- ZrHfSr₂O₆ [P4/mcc, No. 124]: PBE crystal density 6.381 g cm⁻³, average nearest-neighbor distance 2.201 Å, unit cell dimension a 5.799 Å, cell length c 8.372 Å
- cubic perovskite RuSrO₃, at a pressure of 5 GPa: PBEsol crystal density 6.776 g cm⁻³, average nearest-neighbor distance 2.096 Å, minimum distance from Ru to any other atom 1.935 Å [expt.: RuSrO3 (orthorhombic, Pnma) at ambient pressure: density 6.484 g/cm³]
- WZ InP: PBE crystal density 4.577 g cm⁻³, average nearest-neighbor distance 2.578 Å, unit cell dimension a 4.206 Å, cell length c 6.903 Å, mean In-site bond distance (CN = 4) 2.580 Å [expt.: InP (P63mc): a = 4.142, c = 6.801 Å (nanostructure, X-ray diffraction); InP (zincblende, F-43m): density 4.78 g/cm³]
- ScB₅N₆ [P6̄2m, No. 189]: r2SCAN+D3(BJ) crystal density 2.677 g cm⁻³, average nearest-neighbor distance 1.504 Å, unit cell dimension a 4.613 Å, cell length c 6.161 Å, mean Sc-site bond distance (CN = 3) 1.951 Å
- Lu₂C₂O₇ [C2/m, No. 12]: PBEsol crystal density 7.099 g cm⁻³, average nearest-neighbor distance 1.524 Å, unit cell dimension a 6.539 Å, unit-cell edge length b 8.332 Å, cell length c 4.242 Å, ∠(a, c) of the conventional cell 100.4 deg
- Hg2MgSe2Te [Immm]: PBEsol crystal density 8.282 g cm⁻³, average nearest-neighbor distance 2.821 Å, unit cell dimension a 4.007 Å, unit-cell edge length b 5.836 Å, cell length c 12.19 Å, mean Mg-site bond distance (CN = 6) 2.826 Å
- Y2AlN3 [P63mc]: PBEsol crystal density 4.458 g cm⁻³, average nearest-neighbor distance 2.064 Å, unit cell dimension a 3.619 Å, cell length c 16.21 Å, mean Y-site bond distance (CN = 4) 2.213 Å
- CSi₃ [Fmm2, No. 42]: PBEsol crystal density 2.623 g cm⁻³, average nearest-neighbor distance 1.920 Å, unit cell dimension a 3.256 Å, unit-cell edge length b 8.938 Å, cell length c 8.378 Å, mean C-site bond distance (CN = 4) 1.920 Å
- ScTiLa₂O₆ [P4/mmm, No. 123]: PBEsol crystal density 6.209 g cm⁻³, average nearest-neighbor distance 2.129 Å, unit cell dimension a 3.971 Å, cell length c 7.914 Å, mean Sc-site bond distance (CN = 6) 2.002 Å
- FeInO₃ [R3̄, No. 148]: PBE crystal density 6.184 g cm⁻³, average nearest-neighbor distance 2.001 Å, unit cell dimension a 5.340 Å, cell length c 14.27 Å, mean In-site bond distance (CN = 6) 2.212 Å
- TlAlPAs [P3m1]: r2SCAN crystal density 5.575 g cm⁻³, average nearest-neighbor distance 2.489 Å, unit cell dimension a 4.122 Å, cell length c 20.48 Å, mean Tl-site bond distance (CN = 4) 2.605 Å
- BiRuO3 [R3m]: PBEsol crystal density 9.478 g cm⁻³, average nearest-neighbor distance 2.047 Å, unit cell dimension a 5.738 Å, cell length c 6.600 Å, mean Ru-site bond distance (CN = 6) 2.011 Å
- In₂CdGeO₆ [P6̄m2, No. 187]: PBE+D3(BJ) crystal density 6.335 g cm⁻³, average nearest-neighbor distance 2.007 Å, unit cell dimension a 3.515 Å, cell length c 12.51 Å, mean Ge-site bond distance (CN = 2) 1.796 Å
- Hf8Al4CN3 [P-3m1]: r2SCAN crystal density 10.46 g cm⁻³, average nearest-neighbor distance 2.412 Å, unit cell dimension a 3.197 Å, cell length c 28.50 Å, mean Hf-site bond distance (CN = 3) 2.238 Å
- VCo2PtSi2 [P21/m]: PBEsol crystal density 9.717 g cm⁻³, average nearest-neighbor distance 2.324 Å, unit cell dimension a 5.668 Å, unit-cell edge length b 3.646 Å, cell length c 6.947 Å, ∠(a, c) of the conventional cell 90.91 deg
- Ga₇N₃As₃P [R3m, No. 160]: PBE crystal density 5.186 g cm⁻³, average nearest-neighbor distance 2.156 Å, unit cell dimension a 3.684 Å, cell length c 64.22 Å, mean P-site bond distance (CN = 4) 2.323 Å
- InAlNSb [Pmm2, No. 25]: PBEsol crystal density 5.644 g cm⁻³, average nearest-neighbor distance 2.185 Å, unit cell dimension a 3.260 Å, unit-cell edge length b 4.284 Å, cell length c 5.847 Å, mean N-site bond distance (CN = 4) 2.090 Å
- ZnN₂O₆ [Pa3̄, No. 205]: PBEsol crystal density 3.001 g cm⁻³, average nearest-neighbor distance 1.350 Å, unit cell dimension a 7.484 Å, mean Zn-site bond distance (CN = 6) 2.115 Å
- body-centered cubic Ir: PBEsol crystal density 21.94 g cm⁻³, average nearest-neighbor distance 2.664 Å, unit cell dimension a 3.076 Å, minimum distance from Ir to any other atom 2.664 Å [expt.: Ir (Fm-3m): density 22.5 g/cm³ (given as specific gravity)]
- FePb₂Tl₂O₆ [I4/mmm, No. 139]: PBE crystal density 9.634 g cm⁻³, average nearest-neighbor distance 2.246 Å, unit cell dimension a 3.791 Å, cell length c 23.39 Å, mean Fe-site bond distance (CN = 4) 1.895 Å
- SnSi2Ge3 [Cm], Cm order: PBE crystal density 4.444 g cm⁻³, average nearest-neighbor distance 2.463 Å, unit cell dimension a 7.102 Å, unit-cell edge length b 12.32 Å, cell length c 7.113 Å, ∠(a, c) of the conventional cell 109.4 deg
- InBN₂ [Pmm2, No. 25]: rev-vdW-DF2 crystal density 5.088 g cm⁻³, average nearest-neighbor distance 1.602 Å, unit cell dimension a 2.864 Å, unit-cell edge length b 6.293 Å, cell length c 5.565 Å, mean In-site bond distance (CN = 3) 2.033 Å
- Al₂AgCu₂ [R3̄m, No. 166]: PBEsol crystal density 6.816 g cm⁻³, average nearest-neighbor distance 2.587 Å, unit cell dimension a 2.782 Å, mean Cu-site bond distance (CN = 12) 2.660 Å
- Mo₅NbN₆ [P3̄m1, No. 164]: PBE crystal density 8.932 g cm⁻³, average nearest-neighbor distance 2.182 Å, unit cell dimension a 2.869 Å, cell length c 17.13 Å, mean Nb-site bond distance (CN = 6) 2.220 Å
- MnHgF₄ [P4̄3m, No. 215]: PBEsol crystal density 4.986 g cm⁻³, average nearest-neighbor distance 1.985 Å, unit cell dimension a 4.797 Å, mean Hg-site bond distance (CN = 4) 2.215 Å
- Na₂F [P3̄m1, No. 164]: PBE crystal density 1.782 g cm⁻³, average nearest-neighbor distance 2.402 Å, unit cell dimension a 3.430 Å, cell length c 5.941 Å, mean Na-site bond distance (CN = 3) 2.402 Å
- InGa5P6 [Cm]: PBEsol crystal density 4.295 g cm⁻³, average nearest-neighbor distance 2.364 Å, unit cell dimension a 14.48 Å, unit-cell edge length b 3.880 Å, cell length c 9.288 Å, ∠(a, c) of the conventional cell 105.8 deg
- B2 CuTi [Pm3̄m, No. 221], initialized in the CsCl-type phase: PBE crystal density 6.360 g cm⁻³, average nearest-neighbor distance 2.663 Å, unit cell dimension a 3.075 Å, minimum distance from Cu to any other atom 2.663 Å [expt.: CuTi (amorphous): density 6.25 g/cm³]
- WMoTe₄ [P6̄m2, No. 187]: rev-vdW-DF2 crystal density 8.608 g cm⁻³, average nearest-neighbor distance 2.734 Å, unit cell dimension a 3.535 Å, cell length c 14.09 Å, mean W-site bond distance (CN = 6) 2.737 Å
- HfV₄CN₄ [R3m, No. 160]: PBEsol crystal density 8.197 g cm⁻³, average nearest-neighbor distance 2.069 Å, unit cell dimension a 2.965 Å, cell length c 35.94 Å, mean V-site bond distance (CN = 6) 2.069 Å
- Ga₂BiLaO₆ [I4̄2m, No. 121]: PBE crystal density 8.050 g cm⁻³, average nearest-neighbor distance 2.090 Å, unit cell dimension a 5.508 Å, cell length c 7.933 Å, mean Ga-site bond distance (CN = 6) 1.995 Å
- TiSe [P6₃/mmc, No. 194]: PBEsol crystal density 6.379 g cm⁻³, average nearest-neighbor distance 2.572 Å, unit cell dimension a 3.359 Å, cell length c 6.757 Å, mean Se-site bond distance (CN = 6) 2.572 Å [expt.: a = 3.566, c = 6.232 Å (NiAs type)]